DFT results

| Compound | Symmetry | System | Method | Remark | Electron band mass [m₀] | measured |
|---|---|---|---|---|---|---|
| rhombohedral CaCN<sub>2</sub> | #166 | -0.8% biaxial strain in the (0001) plane | PBE | - | 0.62 | - |
| tetragonal AlGa<sub>3</sub>P<sub>4</sub> | #121 | - | GLLB-SC | doubtful | 0.38 | - |
| cubic CdLiAs | #216 | on the lattice of LiZnAs | PBEsol+D3 | - | 0.06 | - |
| rhombohedral InCuS<sub>2</sub> | #166 | - | PBEsol | doubtful | 0.21 | InCuS2 (I-42d): electron mass 0.16 m_e |
| cubic TlCl | #225 | - | WC | - | 0.32 | TlCl (Pm-3m): electron mass 0.56 m_e (polaron mass, low temperature, cyclotron resonance) |
| thiogallate-type Al<sub>2</sub>CdS<sub>4</sub> | - | - | r2SCAN | - | 0.29 | - |
| rhombohedral ZnMgSe<sub>2</sub> | #166 | - | PBE | - | 0.21 | - |
| 3C-SiC | - | - | PBE | - | 0.29 | electron mass 0.32 m_e (3C, conductivity) |
| cubic BN | - | -1% biaxial strain in the (111) plane | r2SCAN | - | 0.37 | - |
| cubic BAs | #216 | +1.2% biaxial strain in the (001) plane | LDA | - | 0.30 | - |
| β-SrCN<sub>2</sub> | - | +1.6% biaxial strain in the (0001) plane, other dimensions held | mBJ | doubtful | 0.75 | - |
| Sc2GaN3 | I4/mmm | -1.5% uniaxial strain along [001] | PBE | - | 0.25 | - |